DFT results

Bi2CrSbS6 (P21/m) by r2SCAN+rVV10 → theoretical band gap 1.28 eV
Ag3Cu4O8 (P-1) by DFT (r2SCAN) → theoretical band gap 0.00 eV
AlTaWO7 (P-1, No. 2) by r2SCAN+rVV10 → theoretical band gap 0.84 eV
magnesium tetraboride (MgB4) (Pnma, No. 62) by hybrid DFT (HSE06) → theoretical band gap 0.67 eV
LaNbF7 (P21, No. 4) by HSE06+D3 → theoretical band gap 2.42 eV
TlAgSn2Te2 (P3m1) by r2SCAN+rVV10 (remark: without spin-orbit coupling) → theoretical band gap 0.00 eV
BiPtS3 (Pnma, No. 62) by r2SCAN+rVV10 → theoretical band gap 0.00 eV
Ag2CuSbO4 (Cm, No. 8) by r2SCAN+rVV10 → theoretical band gap 0.00 eV
MgSn24S53 (Cm) by hybrid DFT (HSE06) → theoretical band gap 1.88 eV
defect chalcopyrite zinc thiogallate (I-4, No. 82) by hybrid DFT (HSE06) → theoretical band gap 3.55 eV
LaSc3O6 (Ia-3, No. 206) by DFT (r2SCAN) → theoretical band gap 3.72 eV
Mn4IrGa (P21/m, No. 11) by DFT (r2SCAN) → theoretical band gap 0.00 eV
Al5B3C6 (Cm, No. 8) by hybrid DFT (HSE06) → theoretical band gap 2.16 eV
Sr5V6O18 (C2/m, No. 12) by DFT (r2SCAN) → theoretical band gap 0.00 eV
VMnB2 (Amm2, No. 38) by DFT (r2SCAN) → theoretical band gap 0.00 eV
(NH4)3NaLiAl7SnF30 (P1, No. 1) by hybrid DFT (HSE06) → theoretical band gap 7.17 eV
V2SiS4 (Fd-3m, No. 227) by hybrid DFT (HSE06) → theoretical band gap 1.55 eV
Y7Co5Ni12 (P-3m1, No. 164) by DFT-PBEsol → theoretical band gap 0.00 eV
MgBe4CN2 (R-3m) by DFT (r2SCAN) → theoretical band gap 2.80 eV
YAl3S6 (Pa-3, No. 205) by r2SCAN+rVV10 → theoretical band gap 3.25 eV
B3 silver(I) bromide by hybrid DFT (HSE06) → theoretical band gap 2.43 eV; vs measured: AgBr (Fm-3m): band gap 2.68 eV
zinc blende magnesium selenide by DD-RSH-CAM with spin-orbit coupling → theoretical band gap 4.44 eV; vs measured: band gap 4.05 eV (zinc blende, 300 K)
SrCrSnAs2 (R3m, No. 160) by DFT (r2SCAN) → theoretical band gap 0.00 eV
Cs4TiF10 (C2) by GW (G0W0@r2SCAN) → theoretical band gap 6.03 eV
SrHfO3 (Pnma) by hybrid DFT (HSE06) → theoretical band gap 5.86 eV; vs measured: SrHfO3 (Pnma): band gap 6.1 eV (film, spectroscopic ellipsometry)
Mn2GeWO6 (P21/c, No. 14) by hybrid DFT (HSE06) → theoretical band gap 1.59 eV
sodium tetratungstate (Na2W4O13) (P-1, No. 2) by DFT (r2SCAN) → theoretical band gap 3.53 eV
Ru3As2 (P21/c, No. 14) by r2SCAN+rVV10 → theoretical band gap 0.00 eV
Na4CdFe2SnO8 (C2/m, No. 12) by hybrid DFT (HSE06) → theoretical band gap 3.24 eV
InWO3 (P-1, No. 2) by DFT (r2SCAN) → theoretical band gap 0.00 eV
As16O41 (C2, No. 5), start: HSE06 by GW (G0W0@HSE06) → theoretical band gap 4.55 eV
Bi2MnSnS6 (C2/m, No. 12) by r2SCAN+rVV10 → theoretical band gap 0.33 eV